Calculated properties

r²SCAN+rVV10 gives AgCuSe (silver copper selenide) (No. 8) a hydrostatic pressure coefficient of the energy gap of -5.3 meV/GPa, a calculated volumetric deformation potential of the energy gap of 0.22 eV and a bulk modulus B of 40.6 GPa.

r²SCAN+U predicts that Ca3Mn2Si3O12 (No. 88) has a hydrostatic pressure coefficient of the energy gap of 5.6 meV/GPa, a calculated volumetric deformation potential of the energy gap of -0.83 eV, a calculated dE_g^dir/d ln V of -0.75 eV, a d ln μ/d ln V of the magnetic moment μ of 0.20 and a bulk modulus B of 148 GPa.

r²SCAN gives Sr7GeN6 (No. 60) a hydrostatic pressure coefficient of the energy gap of 63.7 meV/GPa, a calculated volumetric deformation potential of the energy gap of -4.27 eV, a calculated dE_g^dir/d ln V of -4.38 eV and a bulk modulus B of 67.1 GPa.

r²SCAN+rVV10 gives Cs2HgPdCl6 (No. 139) a hydrostatic pressure coefficient of the energy gap of -225 meV/GPa, a calculated volumetric deformation potential of the energy gap of 5.04 eV, a calculated dE_g^dir/d ln V of 4.00 eV and a bulk modulus B of 22.4 GPa.

r²SCAN predicts that CaBiCuS3 (P21/m) has a hydrostatic pressure coefficient of the energy gap of 85.5 meV/GPa, a calculated volumetric deformation potential of the energy gap of -4.95 eV, a calculated dE_g^dir/d ln V of -4.99 eV and a bulk modulus B of 58.0 GPa.

r²SCAN+U gives NiPt2F8 (C2/m) a hydrostatic pressure coefficient of the energy gap of 2.0 meV/GPa, a calculated volumetric deformation potential of the energy gap of -0.11 eV, a calculated dE_g^dir/d ln V of -0.68 eV, a d ln μ/d ln V of the magnetic moment μ of 0.19 and a bulk modulus B of 56.6 GPa.

r²SCAN predicts that Rb3(CO3)F (No. 167) has a hydrostatic pressure coefficient of the energy gap of 160 meV/GPa, a calculated volumetric deformation potential of the energy gap of -4.66 eV, a calculated dE_g^dir/d ln V of -4.66 eV and a bulk modulus B of 29.1 GPa.

r²SCAN predicts that pseudowollastonite-type strontium metasilicate has a hydrostatic pressure coefficient of the energy gap of 52.7 meV/GPa, a calculated volumetric deformation potential of the energy gap of -4.13 eV, a calculated dE_g^dir/d ln V of -3.83 eV and a bulk modulus B of 78.4 GPa. Experimentally, SrSiO3 (Pm-3m) has a bulk modulus of 211 GPa (diamond-anvil cell P-V data).

r²SCAN+U gives MnCr2TeO8 (Cmmm) a hydrostatic pressure coefficient of the energy gap of 8.5 meV/GPa, a calculated volumetric deformation potential of the energy gap of -1.87 eV, a calculated dE_g^dir/d ln V of -1.95 eV, a d ln μ/d ln V of the magnetic moment μ of 0.36 and a bulk modulus B of 219 GPa.

r²SCAN+rVV10 predicts that K2NaInAs2 (No. 72) has a hydrostatic pressure coefficient of the energy gap of 122 meV/GPa, a calculated volumetric deformation potential of the energy gap of -3.11 eV, a calculated dE_g^dir/d ln V of -3.18 eV and a bulk modulus B of 25.5 GPa.

r²SCAN predicts that SrMn2S4 (Fdd2) has a hydrostatic pressure coefficient of the energy gap of -0.4 meV/GPa, a calculated volumetric deformation potential of the energy gap of 0.02 eV, a calculated dE_g^dir/d ln V of -0.23 eV, a d ln μ/d ln V of the magnetic moment μ of 0.28 and a bulk modulus B of 49.6 GPa.

r²SCAN+U predicts that melilite-type Sr2MnGe2O7 has a hydrostatic pressure coefficient of the energy gap of 1.0 meV/GPa, a calculated volumetric deformation potential of the energy gap of -0.08 eV, a calculated dE_g^dir/d ln V of -0.01 eV, a d ln μ/d ln V of the magnetic moment μ of 0.01 and a bulk modulus B of 80.4 GPa.

r²SCAN predicts that CaAg2CuF6 (No. 14) has a hydrostatic pressure coefficient of the energy gap of -46.6 meV/GPa, a calculated volumetric deformation potential of the energy gap of 3.30 eV, a calculated dE_g^dir/d ln V of 3.17 eV, a d ln μ/d ln V of the magnetic moment μ of 0.09 and a bulk modulus B of 70.7 GPa.

r²SCAN+rVV10 gives Ba2BiAlS5 (No. 36) a hydrostatic pressure coefficient of the energy gap of -17.4 meV/GPa, a calculated volumetric deformation potential of the energy gap of 0.82 eV, a calculated dE_g^dir/d ln V of 0.39 eV and a bulk modulus B of 46.8 GPa.

r²SCAN+U predicts that Ba3Sn2VO9 (No. 12) has a hydrostatic pressure coefficient of the energy gap of -8.1 meV/GPa, a calculated volumetric deformation potential of the energy gap of 1.30 eV, a calculated dE_g^dir/d ln V of 1.36 eV, a d ln μ/d ln V of the magnetic moment μ of 0.57 and a bulk modulus B of 160 GPa.

r²SCAN gives IrPTe (No. 29) a hydrostatic pressure coefficient of the energy gap of -10.1 meV/GPa, a calculated volumetric deformation potential of the energy gap of 1.65 eV, a calculated dE_g^dir/d ln V of -0.65 eV and a bulk modulus B of 164 GPa.

r²SCAN predicts that half-Heusler ZrRhBi has a hydrostatic pressure coefficient of the energy gap of 8.6 meV/GPa, a calculated volumetric deformation potential of the energy gap of -1.15 eV, a calculated dE_g^dir/d ln V of -8.12 eV and a bulk modulus B of 134 GPa.

r²SCAN gives BaCuP2O7 (No. 2) a hydrostatic pressure coefficient of the energy gap of 10.7 meV/GPa, a calculated volumetric deformation potential of the energy gap of -0.60 eV, a calculated dE_g^dir/d ln V of -0.51 eV, a d ln μ/d ln V of the magnetic moment μ of 0.09 and a bulk modulus B of 56.6 GPa.

r²SCAN+rVV10 gives BaP2 (No. 14) a hydrostatic pressure coefficient of the energy gap of -21.4 meV/GPa, a calculated volumetric deformation potential of the energy gap of 0.88 eV, a calculated dE_g^dir/d ln V of 0.88 eV and a bulk modulus B of 41.3 GPa.

r²SCAN predicts that post-perovskite magnesium metagermanate (No. 63) has a hydrostatic pressure coefficient of the energy gap of 51.1 meV/GPa, a calculated volumetric deformation potential of the energy gap of -9.64 eV, a calculated dE_g^dir/d ln V of -9.78 eV and a bulk modulus B of 189 GPa. Experimentally, MgGeO3 (R-3) has a bulk modulus of 180 GPa (single crystal, high-pressure single-crystal X-ray diffraction).

r²SCAN+rVV10 gives CaAl4Te7 (No. 31) a hydrostatic pressure coefficient of the energy gap of -212 meV/GPa, a calculated volumetric deformation potential of the energy gap of 4.01 eV, a calculated dE_g^dir/d ln V of 3.89 eV and a bulk modulus B of 19.0 GPa.

r²SCAN+rVV10 gives CuScTe2 (No. 160) a hydrostatic pressure coefficient of the energy gap of -55.9 meV/GPa, a calculated volumetric deformation potential of the energy gap of 3.45 eV, a calculated dE_g^dir/d ln V of 1.88 eV and a bulk modulus B of 61.7 GPa.

r²SCAN gives CuP3O9 (Cc) a hydrostatic pressure coefficient of the energy gap of 32.2 meV/GPa, a calculated volumetric deformation potential of the energy gap of -2.17 eV, a d ln μ/d ln V of the magnetic moment μ of 0.02 and a bulk modulus B of 67.6 GPa.

r²SCAN+rVV10 predicts that C12H8Cl2FeO4S8 (P-1) has a hydrostatic pressure coefficient of the energy gap of 5.0 meV/GPa, a calculated volumetric deformation potential of the energy gap of -0.08 eV, a calculated dE_g^dir/d ln V of -0.08 eV, a d ln μ/d ln V of the magnetic moment μ of 0.02 and a bulk modulus B of 15.2 GPa.

r²SCAN predicts that Y2(CN2)3 (yttrium cyanamide) (No. 12) has a hydrostatic pressure coefficient of the energy gap of -3.4 meV/GPa, a calculated volumetric deformation potential of the energy gap of 0.33 eV, a calculated dE_g^dir/d ln V of -0.49 eV and a bulk modulus B of 96.4 GPa.

r²SCAN+rVV10 predicts that FrLi2P (No. 59) has a hydrostatic pressure coefficient of the energy gap of 133 meV/GPa, a calculated volumetric deformation potential of the energy gap of -2.98 eV, a calculated dE_g^dir/d ln V of -2.98 eV and a bulk modulus B of 22.4 GPa.

r²SCAN+rVV10 gives Cs2YbMgBi2 (No. 115) a hydrostatic pressure coefficient of the energy gap of 27.1 meV/GPa, a calculated volumetric deformation potential of the energy gap of -0.52 eV, a calculated dE_g^dir/d ln V of -0.62 eV and a bulk modulus B of 19.1 GPa.

r²SCAN predicts that half-Heusler HfCoSb has a hydrostatic pressure coefficient of the energy gap of 4.7 meV/GPa, a calculated volumetric deformation potential of the energy gap of -0.72 eV, a calculated dE_g^dir/d ln V of -2.59 eV and a bulk modulus B of 153 GPa.

r²SCAN+U predicts that AcMn3Cr4O12 (No. 204) has a hydrostatic pressure coefficient of the energy gap of 7.6 meV/GPa, a calculated volumetric deformation potential of the energy gap of -1.63 eV, a calculated dE_g^dir/d ln V of -1.63 eV, a d ln μ/d ln V of the magnetic moment μ of 0.28 and a bulk modulus B of 213 GPa.

r²SCAN gives HfZr3O8 (No. 121) a hydrostatic pressure coefficient of the energy gap of 4.3 meV/GPa, a calculated volumetric deformation potential of the energy gap of -0.80 eV and a bulk modulus B of 185 GPa.

r²SCAN predicts that magnetoplumbite-type strontium dodecaaluminate has a hydrostatic pressure coefficient of the energy gap of 30.1 meV/GPa, a calculated volumetric deformation potential of the energy gap of -6.46 eV, a calculated dE_g^dir/d ln V of -6.46 eV and a bulk modulus B of 215 GPa.

r²SCAN predicts that HoAgSe2 (P212121) (remark: 4f levels left out) has a hydrostatic pressure coefficient of the energy gap of -48.9 meV/GPa, a calculated volumetric deformation potential of the energy gap of 2.83 eV, a calculated dE_g^dir/d ln V of 2.83 eV and a bulk modulus B of 57.8 GPa.